FePt3 (space group P4/mmm, #123), at a pressure of 4.5 GPa / RPBE / mean density of states in a window of roughly ±0.4 eV centred on EF 0.862 states/eV per atom / highest spin magnetic moment among all atomic sites 3.340 μ_B [expt.: FePt3 (Pm-3m) at ambient pressure: ordered moment = 3.3 μB (for Fe, neutron diffraction)]
TaWMoAs3 (space group P3m1) / DFT (PBEsol) / (ρλ)_c 11.07 10⁻¹⁶ Ω m²
GaO4Sb (space group P3121, #152), at the lattice parameters of GaAsO4 / PBE0@PBE / calculated min. direct gap 4.394 eV
B6Nb3Ni20 (space group Fm-3m, #225) / DFT (PBE) / atomic volume 10.2 Å^3/atom
K2CuSbBr6 (space group Fm-3m) / DFT (PBEsol) / calculated min. direct gap 1.420 eV
Nb2Ru5Ta3 (space group P2/m, #10), shear strain of +6.75% between the [001] and [010] directions / DFT (PBE) / mean density of states in a window of roughly ±0.2 eV centred on EF 0.612 states/eV per atom / strain energy Es 22.62 meV per atom / shear stress component 6.724 GPa
MnCoPtNi (space group Pmmm) / DFT (PBE) / unit-cell parameter a 3.687 Å / b 3.697 Å / cell length c 3.720 Å / ρ 12.04 g/cm3 / average nearest-neighbor distance ⟨dNN⟩ 2.611 Å
As2B5GaN4 (space group P3m1, #156) / GFN1-xTB (tight binding) / mean density of states in a window of roughly ±0.4 eV centred on EF 0.096 states/eV per atom
Mo3ReS8 (space group Imm2), +0.75% uniaxial strain along [100] / rev-vdW-DF2 / atomic volume 18.1 Å^3/atom
CdZn2SeTe2 (space group Cm) / DFT-LDA (remark: without LO-TO splitting) / ω_max(Γ) 220 1/cm
Ge2N4Sn (space group Imma, #74) / PET-MAD-S 1.6 (machine-learned potential) / atomic volume 11.0 Å^3/atom
MnTlF5 (space group Pnma) / PBE+U / E_form -2.48 eV/atom
CdMg3S3Te (space group P3m1, #156) / PET-OMAD-S (machine-learned potential) / Voigt–Reuss–Hill shear modulus 14.94 GPa / E_Hill 40.72 GPa / elastic stiffness constant C11 72.68 GPa / elastic stiffness constant C12 42.15 GPa / elastic stiffness constant C13 35.60 GPa / elastic stiffness constant C33 74.73 GPa
AlBN2 (space group Pmm2, #25), at a pressure of 1.5 GPa / rVV10 / me* 0.47 mₑ
wurtzite GaP (space group P63mc, #186) / PET-MAD-S 1.6 (machine-learned potential) (remark: without LO-TO splitting) / ω_max(Γ) 363 1/cm [expt.: GaP (zincblende, F-43m): highest zone-centre phonon = 365 cm⁻¹ (quoted experimental phonon frequency)]
AgCu3Co2Bi2 (space group R3m) / MACE-MPA-0 (machine-learned potential) / E_form 0.32 eV/atom
AgCdCu (space group Imma, #74) / rev-vdW-DF2 (remark: doubtful: it includes the strain energy of another functional's geometry) / E_form 0.06 eV/atom
GaInSSe, 2D sheet / HSEsol (remark: doubtful) / conduction band minimum below the vacuum level 3.64 eV
Cr6Si6Tb (space group P6/mmm, #191) / DFT (PBE) / E_form -0.35 eV/atom
Co7Ru (space group Im-3m, #229) / DFT (PBEsol) / ρ 9.519 g/cm3 / average nearest-neighbor distance ⟨dNN⟩ 2.441 Å / unit-cell parameter a 5.638 Å / average distance from the Co site to its 8 nearest neighbors 2.441 Å
Sn2SeTe, sheet / DFT (PBEsol) / conduction band minimum below the vacuum level 3.48 eV
Ga2InO6Sc (space group Cm, #8), (001) biaxial strain, ε = +1% / DFT (PBE) / unit-cell parameter a 13.03 Å / b 3.269 Å / cell length c 6.101 Å / ρ 5.202 g/cm3 / average nearest-neighbor distance ⟨dNN⟩ 1.957 Å / minimum first-shell distance around O 1.908 Å
Br6CsGe2K (space group Pm, #6), uniaxial strain ε = -2% along [100] / DFT (r2SCAN) / strain energy Es 0.838 meV per atom / uniaxial stress (+ tensile, − compressive) -0.352 GPa
Al2N4ScY (space group C2/m, #12) / DFT (r2SCAN) / E_form -1.61 eV/atom
GeSi (space group P63mc, #186), (11-20) biaxial strain, ε = -1.5% / GFN1-xTB (tight binding) / atomic volume 22.6 Å^3/atom
Hf3Ti2WN6 (space group Pm) / HSEsol / calculated VBM–CBM gap 0.00 eV
CdO (space group Fm-3m, #225), at a pressure of 3 GPa / PET-OMat-S (machine-learned potential) / atomic volume 13.4 Å^3/atom [expt.: CdO (Fm-3m) at ambient pressure: volume = 12.94 Å³/atom (diffraction)]
C2CdGeZr4 (space group P-6m2, #187) / PW91 / mean density of states in a window of roughly ±0.2 eV centred on EF 0.503 states/eV per atom
As2Ni4Sc (space group P42/mnm, #136) / DFT (PBE) / E_form -0.58 eV/atom
O6PbSrTi2 (space group P4/mmm, #123), at a pressure of 20 GPa / revPBE / direction-averaged hole mass mh (harmonic mean) 0.479 mₑ
MgVPCl (space group P4/mmm), -1.5% biaxial strain in the (001) plane / LDA (VWN) (remark: doubtful) / mean density of states in a window of roughly ±0.4 eV centred on EF 0.722 states/eV per atom
O6SnSr2Ti (space group P4/mmm, #123) / vdW-DF-C09 / me* 0.64 mₑ